[r²SCAN] KTi2SbO6 (space group P-3): calculated smallest direct band-gap energy E_g,dir = 3.21 eV
[HSE] beta-GaO2H: calculated energy gap = 5.16 eV; vs measured: GaO2H (Pnma): band gap 5.27 eV (film)
[r²SCAN] Hf3CdN4 (space group Pm-3m, no. 221): shear modulus = 152 GPa, Young's modulus E = 379 GPa
[r²SCAN] HfCaTeO6 (space group P312, no. 149): enthalpy of formation = -2.54 eV per atom